First-principles data

Formula  Space group  Case  observed  Method  Remark  Result
TlPbI3  Cmcm, No. 63  r2SCAN+rVV10 optimized structure  band gap 2.3 eV  an optimally tuned hybrid with spin-orbit coupling  -  calculated minimum direct energy gap 2.51 eV
antiferroelectric KCN  -  -  -  MS2  in the model cell's axes, which needn't be the real crystal's  elastic stiffness coefficient c11 27.2 GPa; elastic stiffness coefficient c12 3.6 GPa; elastic stiffness coefficient c13 19.2 GPa; elastic stiffness coefficient c33 39.0 GPa; elastic stiffness coefficient c44 2.2 GPa; elastic stiffness coefficient c66 4.8 GPa
Ba-I  -  -  shear modulus 4.86 GPa, Young's modulus 13 GPa (bcc), Poisson's ratio 0.28 (bcc), C11 12.6 GPa (single crystal), C12 8 GPa (single crystal)  HSE06+D3  -  isotropic shear modulus 6.30 GPa; effective isotropic Young modulus Y 15.2 GPa; isotropic Poisson ratio ν 0.210; elastic stiffness coefficient c11 12.3 GPa; elastic stiffness coefficient c12 7.0 GPa; elastic stiffness coefficient c13 7.0 GPa
Hf2SnC MAX phase  -  -  -  revPBE+D3  -  average volume per atom 17 Å³/atom
NaCl-type CaSe  -  -  a = 5.927 Å  RPBE  -  length of lattice vector a 6.040 Å
Heusler Ru2VSi  -  -  -  SCAN  -  V spin magnetic moment m_s 0.90 μ_B
A15 V3Ge  Pm-3n, No. 223  -  a = 4.775 Å (diffraction)  B3LYP  -  length of lattice vector a 4.791 Å
Tl2Hg3Se4  C2/c, No. 15  -  -  PBE+D3  -  enthalpy of formation -0.3 eV atom⁻¹
rock-salt YN  Fm-3m  on the r2SCAN structure  band gap 1.5 eV  DFT-HSE06  -  calculated VBM–CBM gap 1.1 eV
Mo2S3  P2_1/m, No. 11  -  -  PBE+U  -  Mo spin magnetic moment m_s 2.13 μ_B
Sm2Mn3Sb4S12  C2/m, No. 12  -  volume 22.05 Å³/atom (293 K, diffraction)  r²SCAN+rVV10  -  average volume per atom 22 Å³/atom
Mn3B4  Immm, No. 71  -  volume 8.24 Å³/atom (diffraction)  HSEsol  -  average volume per atom 8 Å³/atom
LiLuF4  I4_1/a, No. 88  -  bulk modulus 85 GPa (scheelite, 298 K, Birch-Murnaghan fit, synchrotron powder XRD)  HSEsol  -  bulk elastic modulus 94 GPa
CrB-type ZrPt  -  -  formation enthalpy -0.99 eV/atom  PBE+D3  -  enthalpy of formation -1.1 eV atom⁻¹
NiB  Cmcm  -  formation enthalpy -46 kJ/mol (quoted from thermochemical reference data)  rVV10  -  enthalpy of formation -0.2 eV atom⁻¹
L21 Cu2MnAl  -  -  volume 13.17 Å³/atom (diffraction)  revPBE+D3  -  average volume per atom 12 Å³/atom
full-Heusler Ni2VSn  -  -  -  DFT (LDA)  -  V spin magnetic moment m_s 0.00 μ_B
RuIn3  P4_2/mnm, No. 136  -  Debye temperature 258 K (single crystal, calorimetric, specific heat)  BLYP  -  v_L 3.95 km/s; shear wave velocity 2.26 km/s; Debye temperature 255 K
SrO2  I4/mmm, No. 139  -  -  r²SCANh  -  calculated VBM–CBM gap 4.3 eV
Au  -  -  a = 4.07 Å (cubic)  HSEsol  -  length of lattice vector a 4.079 Å
cubic ScF3  -  -  volume 16.15 Å³/atom (300 K, diffraction)  vdW-DF2  -  average volume per atom 17 Å³/atom
zinc-blende ZnS  F-43m, No. 216  -  highest zone-centre phonon 277 cm⁻¹ (Raman scattering at room temperature)  vdW-DF3-opt2  without LO-TO splitting  ω_max(Γ) 271 1/cm
ZnTe  -  -  shear modulus 23.4 GPa, Young's modulus 60 GPa (polycrystal, 298 K), Poisson's ratio 0.3, C11 71 GPa (sphalerite, single crystal), C12 40.7 GPa (cubic)  BLYP  -  isotropic shear modulus 21.1 GPa; effective isotropic Young modulus Y 52.8 GPa; isotropic Poisson ratio ν 0.254; elastic stiffness coefficient c11 54.9 GPa; elastic stiffness coefficient c12 26.2 GPa; elastic stiffness coefficient c13 26.2 GPa
AlCl3  C2/m, No. 12  -  formation enthalpy -704.2 kJ/mol (298.15 K)  PET-OMATPES (a learned potential that was trained on r²SCAN), at its own relaxed structure and not DFT's  -  enthalpy of formation -1.8 eV atom⁻¹
GaCl3  C2/m  -  -  DFT-r2SCAN  -  length of lattice vector a 12.359 Å; b-axis lattice constant 6.951 Å; cell length c 7.190 Å; β angle 126.49 degrees
B2 LuIr  -  -  volume 18.46 Å³/atom (diffraction)  r²SCAN+D3  -  average volume per atom 18 Å³/atom
half-Heusler MnPtSn  -  -  volume 20.47 Å³/atom (diffraction)  MS2  -  average volume per atom 20 Å³/atom
GaV4S8  F-43m  -  band gap 0.26 eV (cubic lacunar spinel, single crystal, 300 K, infrared reflectivity)  B3LYP  -  calculated VBM–CBM gap 1.6 eV
Cr2GaC  P6_3/mmc, No. 194  -  -  revPBE  in its own antiferromagnetic order  net magnetic moment μ 0.0 μ_B/atom
C15 ZrMo2  Fd-3m  -  -  OFR2  -  elastic stiffness coefficient c33 275 GPa; elastic stiffness coefficient c44 69.8 GPa; elastic stiffness coefficient c66 69.8 GPa
Co2Si  Pnma  -  volume 10.89 Å³/atom (diffraction)  r²SCAN0  -  average volume per atom 11 Å³/atom
PbFeO(BO3)  Pnma, No. 62  -  -  DFT-PBE  -  enthalpy of formation -1.6 eV atom⁻¹